Computed values

With r²SCAN+U, we obtain for Cu2MgHfO4 (space group #58) (temperature: 300) a lattice thermal conductivity along c at 300 K by the Boltzmann equation in r2SCAN+U of 9.05 W/(m K).
Calculations on Lu7BiMo4O24 (space group #3) (temperature: 300) with r²SCAN+U yield a lattice thermal conductivity along c at 300 K by the Boltzmann equation in r2SCAN+U of 2.12 W/(m K).
Calculations on Zn2Ni3O8 (space group #212) (temperature: 300) with r²SCAN+U yield a lattice thermal conductivity along c at 300 K by the Boltzmann equation in r2SCAN+U of 10.02 W/(m K) and a rise in the lattice thermal conductivity in r2SCAN+U at 300 K with one isotope of each element of 1.2 %.
With r²SCAN+U, we obtain for Ni2In2O7 (space group #227) (temperature: 300) a lattice thermal conductivity along c at 300 K by the Boltzmann equation in r2SCAN+U of 7.56 W/(m K).
With r²SCAN+U, we obtain for LuCuO2 (space group #194) (temperature: 300) a lattice thermal conductivity along c at 300 K by the Boltzmann equation in r2SCAN+U of 23.91 W/(m K).
Calculations on Li2AgCu3O6 (space group #12) (temperature: 300) with r²SCAN+U yield a lattice thermal conductivity along c at 300 K by the Boltzmann equation in r2SCAN+U of 2.42 W/(m K).
Calculations on MgTi(BO3)2 (space group #148) (temperature: 300) with r²SCAN+U yield a lattice thermal conductivity along c at 300 K by the Boltzmann equation in r2SCAN+U of 10.22 W/(m K).
When BaWO4 (I41/a) is measured, the thermal conductivity is 2.256 W/(m K) (single crystal, along c, 323.15 K, laser flash diffusivity with measured specific heat and density). Calculations on scheelite-type BaWO4 (space group I41/a) (temperature: 300) with r²SCAN+U yield a lattice thermal conductivity along c at 300 K by the Boltzmann equation in r2SCAN+U of 2.33 W/(m K).
With r²SCAN+U, we obtain for Pt3TiO8 (space group #2) (temperature: 300, grain: 50) a lattice thermal conductivity along c at 300 K by the Boltzmann equation in r2SCAN+U of 47.19 W/(m K) and a share of the lattice thermal conductivity in r2SCAN+U at 300 K that is left in grains of 50 nm of 27 %.
With r²SCAN+U, we obtain for CuRhO2 (space group P63/mmc) (temperature: 300, grain: 50) a lattice thermal conductivity along c at 300 K by the Boltzmann equation in r2SCAN+U of 71.13 W/(m K) and a share of the lattice thermal conductivity in r2SCAN+U at 300 K that is left in grains of 50 nm of 33 %.
With r²SCAN+U, we obtain for delafossite AgCoO2 (space group #166) (temperature: 300) a lattice thermal conductivity along c at 300 K by the Boltzmann equation in r2SCAN+U of 42.09 W/(m K).
With r²SCAN+U, we obtain for LiMgVO4 (space group #74) (temperature: 300) a lattice thermal conductivity along c at 300 K by the Boltzmann equation in r2SCAN+U of 5.53 W/(m K).
Calculations on Ca3WO6 (space group #14) (temperature: 300) with r²SCAN+U yield a lattice thermal conductivity along c at 300 K by the Boltzmann equation in r2SCAN+U of 2.73 W/(m K).
With r²SCAN+U, we obtain for BaMoO4 (space group #14) (temperature: 300) a lattice thermal conductivity along c at 300 K by the Boltzmann equation in r2SCAN+U of 0.83 W/(m K).
With r²SCAN+U, we obtain for 2H-YCuO2 (space group #194) (temperature: 300) a lattice thermal conductivity along c at 300 K by the Boltzmann equation in r2SCAN+U of 29.65 W/(m K).
With r²SCAN+U, we obtain for Ba3WO6 (space group #15) (temperature: 300) a lattice thermal conductivity along c at 300 K by the Boltzmann equation in r2SCAN+U of 0.74 W/(m K).
In the lab, CuAlO2 (R-3m) shows a thermal conductivity of 3.5 W/(m K) (delafossite, 298 K, bulk material). With r²SCAN+U, we obtain for 3R-CuAlO2 (temperature: 300) a lattice thermal conductivity along c at 300 K by the Boltzmann equation in r2SCAN+U of 72.70 W/(m K).
With r²SCAN+U, we obtain for CoAl(BO3)2 (space group R-3) (temperature: 300, grain: 20) a lattice thermal conductivity along c at 300 K by the Boltzmann equation in r2SCAN+U of 40.93 W/(m K).
Calculations on TlCuO (space group #88) (temperature: 300) with r²SCAN+U yield a lattice thermal conductivity along c at 300 K by the Boltzmann equation in r2SCAN+U of 0.41 W/(m K).
Calculations on RhVO4 (space group #63) (temperature: 300, grain: 50) with r²SCAN+U yield a lattice thermal conductivity along c at 300 K by the Boltzmann equation in r2SCAN+U of 43.19 W/(m K) and a share of the lattice thermal conductivity in r2SCAN+U at 300 K that is left in grains of 50 nm of 33 %.
Calculations on MgNi3O7 (space group R-3) (temperature: 300) with r²SCAN+U yield a lattice thermal conductivity along c at 300 K by the Boltzmann equation in r2SCAN+U of 6.16 W/(m K).
With r²SCAN+U, we obtain for Cu2ZnO4 (space group #141) (temperature: 300) a lattice thermal conductivity along c at 300 K by the Boltzmann equation in r2SCAN+U of 7.14 W/(m K) and a rise in the lattice thermal conductivity in r2SCAN+U at 300 K with one isotope of each element of 4.3 %.
Calculations on Cs3CuO3 (space group #2) (temperature: 300) with r²SCAN+U yield a lattice thermal conductivity along c at 300 K by the Boltzmann equation in r2SCAN+U of 0.78 W/(m K).
With r²SCAN+U, we obtain for Al2TiV2O10 (space group #2) (temperature: 300) a lattice thermal conductivity along c at 300 K by the Boltzmann equation in r2SCAN+U of 10.46 W/(m K).